First-principles data

We ran PBEsol+D3(BJ) on the (11-20) surface of PbSiC2 (space group R3m, rhombohedral) (5.1 Å thick film) and found that its theoretical energy gap is 0.0 eV.

We ran PBE on TiSiC2 (space group R3m) and found that its theoretical energy gap is 1.3 eV.

When a 2D sheet of ordered Al0.5Ga0.5Se0.5S0.5 is calculated with HSE06@PBE, the theoretical energy gap is 2.9 eV.

When a sheet of alpha-GeSe (space group Pnma) (3 layers) is calculated with HSE06@PBE, the theoretical energy gap is 1.4 eV. In the lab, GeSe (Pnma) shows a band gap of 1.26 eV (nanostructure, 4 layers, diffuse reflectance).